LDA gives Co2ZrSi2 (Fmmm) a N(E) within ~0.4 eV of EF of 0.575 states/eV per atom.
PBEsol gives ordered In0.5Ga0.5Se (I4/mcm) an E_form of -0.47 eV per atom.
PBEsol predicts that a (11-20) slab of ordered PbS0.5Se0.5 (R-3m) (6.5 Å film) (remark: doubtful: it includes the strain energy of another functional's geometry) has an E_surf of 0.63 J m⁻².
MACE-MPA-0 (machine-learned potential) gives BaAgCuO2 (C2/c) an arithmetic mean of the Voigt and Reuss shear moduli of 15.66 GPa, a Hill-averaged Young's modulus of 42.63 GPa, a Poisson's ratio νH in the Hill approximation of 0.361, a longitudinal wave velocity of the polycrystalline aggregate of 3.409 km/s, a transverse wave speed cT in a polycrystalline solid of 1.590 km/s and a Debye temperature from elastic wave velocities of 202.4 K.
PBEsol gives a (110) slab of PdNi3 (Pmmm) (8.3 Å film) an E_vac − EF of 5.20 eV.
revPBE+SOC predicts that Pd2AuAgCu2Sn2 (Pm) (remark: doubtful: it includes the strain energy of another functional's geometry) has an E_form of -0.17 eV per atom.
PBE+D3(BJ) gives a (010) slab of La4S5O (Cm) (4.3 Å film) a valence band maximum below the vacuum level of 5.07 eV.
revPBE+D3(BJ) predicts that In6C3TeS2 (Cm) has a mean atomic volume of 22.0 A^3/atom.
LDA predicts that the (001) surface of Ni3Sn4 (C2/m) (10.0 Å film) (remark: doubtful: it includes the strain energy of another functional's geometry) has an E_surf of 1.32 J m⁻².
PBEsol gives a (010) slab of ordered NiGe0.5Si0.5 (P2_1/m) (6.8 Å film) an E_vac − EF of 4.70 eV.
PBEsol gives ordered InTe0.5S0.5 (Pmn2_1) a harmonic mean of the directional hole effective masses of 0.442 mₑ.
SevenNet-0 (machine-learned potential) gives Mn2SbBi (P-6m2) a compression modulus of 50 GPa.
PBE+D3 gives a (001) film of MgO (about 8 Å thick, with Cu for the outermost Mg) an E_vac − EF of 5.20 eV.
PBEsol gives an ultrathin sheet of Sb2SeTe2 (remark: doubtful) a conduction band minimum below the vacuum level of 4.67 eV.
WC gives titanium(IV) oxide (P3_221) an E_form of -3.08 eV per atom. Experiment gives TiO2 (phase not stated) a formation enthalpy of -944.7 kJ/mol (298 K).
LAK predicts that a neutral Se vacancy in ThGeSe (I4/mmm) (30-atom cell, from the pure elements) (remark: doubtful: it includes the strain energy of another functional's geometry) has a defect formation energy of 4.05 eV.
PBE predicts that a neutral As-site vacancy (site 1 of 3) in Ga6PAs3Sb2 (P3m1) (36-atom cell) has an average outward movement of the atoms coordinating the defect site of -0.638 Å and a maximum host-atom displacement of 2.505 Å.
PBEsol+SOC predicts that Pt on the Ir site in A15 Mo3Ir (25% Pt) has a N(E) within ~0.4 eV of EF of 1.075 states/eV per atom.
PBE gives copper a mean atomic volume of 12.0 A^3/atom. In the lab, it shows a volume of 11.81 Å³/atom (diffraction).
r²SCAN+SOC predicts that an ultrathin sheet of TlGaTeS (R3m) (1 layer) (remark: doubtful: it includes the strain energy of another functional's geometry) has a cleaving energy of 0.03 J m⁻².
SevenNet-0 (machine-learned potential) predicts that the (010) surface of HfZrO4 (P21/m) (7.2 Å film) has an E_surf of 0.94 J m⁻².
HSE03 predicts that calcite-type InBO3 (R-3c) has a theoretical band-gap energy of 4.49 eV. In the lab, it shows a band gap of 5.4 eV (powder).
PBE gives a (10-10) slab of iron palladium (R-3m) (4.7 Å film) an E_vac − EF of 4.58 eV.
PET-MAD-S 1.6 (machine-learned potential) gives TaNb3As4P4 (Cm) a mean atomic volume of 17.2 A^3/atom.
rev-vdW-DF2 gives TaMoO4 (Pm) a N(E) within ~0.2 eV of EF of 0.309 states/eV per atom.
PBEsol gives K2ZrWO6 (P4/mmm) a unit-cell parameter a of 4.024 Å and a length of lattice vector c of 8.158 Å.
r2SCAN predicts that Co on the Pd site in ZrTi2PdSi4 (Pm) (1 in 4) has a N(E) within ~0.4 eV of EF of 0.556 states/eV per atom.
PBEsol gives a (010) slab of TiPdSi2 (Pmn2_1) (5.7 Å film) a nearest-neighbor distance averaged over all atoms of 2.474 Å, a vertical distance between the film's topmost and bottommost nuclei of 4.122 Å and a closest atom–atom distance of 2.400 Å.
PBEsol gives a neutral Mg-site vacancy (site 2 of 2) in Mg2Zn4S3Te3 (P3m1) (36-atom cell, from the pure elements) a defect formation energy of 4.18 eV.
vdW-DF-cx gives an ultrathin sheet of ScHO2 (Cmc2_1) (2 layers) a conduction band minimum below the vacuum level of 1.15 eV.
PBE predicts that Mo (Im-3m) has a mean atomic volume of 15.8 A^3/atom. In the lab, it shows a volume of 15.58 Å³/atom (diffraction).
HSE06@PBE gives a (010) slab of fergusonite yttrium orthoniobate (16.4 Å film) a valence band maximum below the vacuum level of 8.32 eV.